First-principles data

Compound; Space group; System; Theory; Remark; Result; experimental value
TaVC2; R-3m; -; PBEsol; doubtful: it includes the strain energy of another functional's geometry; formation energy -0.5 eV per atom; -
SbTe2; P-3m1; neutral Sb_Te, 27-atom supercell, Te-rich conditions; MACE-MPA-0 (machine-learned potential); doubtful: it relaxed to a cell whose proportions differ from the given one's by over 8%; formation energy 0.6 eV; -
HfSSe; P3m1; sheet, 2 layers; PBE+D3(BJ); -; cleavage energy 0.4 J/m²; -
PtSnS2Se2; P3m1; neutral Se_Pt, periodic cell with 24 atoms; r2SCAN+D3(BJ); -; "calculated widest gap near the Fermi level 0.273 eV; calculated gap between filled and empty levels 0.273 eV"; -
ordered PbGeTe0.5Se1.5; Cm; -; LDA; -; volume 26 Å³ per atom; -
Pb3S2Se; P-3m1; (10-10) face, 14.6 Å thick film; RPBE; doubtful: it includes the strain energy of another functional's geometry; surface energy 0.2 J/m²; -
ordered Zn0.75Hg0.25S0.5Te0.5; P3m1; -; PBEsol; -; "density 5.955 g/cm³; mean distance to the nearest neighbour 2.427 Å; lattice constant a 4.126 Å; lattice constant c 13.54 Å; mean distance from Zn to its 4 nearest neighbours 2.508 Å; mean distance from Hg to its 4 nearest neighbours 2.611 Å"; -
ordered Mg0.5Cd0.25Zn0.25O; Cm; -; PBE; -; shortest distance between two atoms 1.975 Å; -
B2 AlRu; Pm-3m; (110) surface, 4.2 Å film; r2SCAN; -; work function 4.7 eV; -
C49 hafnium disilicide; -; neutral Hf_Si (next to 6 Hf and 2 Si), 30-atom supercell, Si-rich conditions; PET-OMat-S (machine-learned potential); -; formation energy 2.7 eV; -
rock salt vanadium(IV) carbide; -; -; r2SCAN; -; "density of states within about 0.2 eV of the Fermi level 0.542 states/eV per atom; mean Fermi velocity 4.873 10⁵ m/s"; -
CdSn2SeTe2; P2_1/m; (0 1 0) face, 4.4 Å thick film; MACE-MPA-0 (machine-learned potential); -; surface energy 0.1 J/m²; -
tin(IV) oxide; Pbca; neutral Va_Sn, periodic cell with 48 atoms; PBEsol; -; "net spin moment of the cell 4 μB; largest spin moment on one atom 0.559 μB"; -
Rh3Si2; P-3m1; -; MACE-MPA-0 (machine-learned potential); -; volume 14 Å³ per atom; -
ordered TaW0.5Mo0.5N2; P-6m2; neutral Ta_W, periodic cell with 32 atoms; PBE; -; "mean outward shift of the defect site's first shell of neighbours 0.015 Å; largest shift of a host atom 0.016 Å"; -
digallium trisulfide; R-3c; (11-20) face, 12.4 Å thick film; HSE06@PBE; -; calculated smallest direct gap 2.113 eV; bulk Ga2S3 (monoclinic, Cc): band gap = 3.05 eV (single crystal, 300 K, thermoreflectance)
AlInO3; R32; N_O (next to 2 Al and 2 In), 4.17% N doping; PBEsol; -; "lattice constant a 5.197 Å; lattice constant c 13.62 Å; mean distance from the doped site to its 4 nearest neighbours 2.050 Å; change in volume per atom 0.463 %"; -
VTiP2Te6; C2; -; rVV10; -; "density of states within about 0.2 eV of the Fermi level 0.482 states/eV per atom; spin polarisation near the Fermi level 16.21 %; largest spin moment on one atom 1.884 μB"; -
bismuth oxyselenide; I4/mmm; (1 0 1) face, 3.7 Å thick film; PBE; -; surface energy 0.3 J/m²; -
NaInF4; R-3m; (11-20) surface, 7.8 Å film; LDA; -; electron affinity 4.5 eV; -
Zr2Fe; I4/mcm; (101) surface, 4.2 Å film; LDA; -; density of states within about 0.2 eV of the Fermi level 1.248 states/eV per atom; -
Li2Fe2PAs; P4mm; -; PBEsol; -; formation energy -0.6 eV per atom; -
IrSbS; Pmn2_1; (1 0 0) face, 3.8 Å thick film; revPBE; -; ionization energy 4.7 eV; -
Ga2NAs; P3m1; -; PET-OMAD-S (machine-learned potential); -; formation energy -0.1 eV per atom; -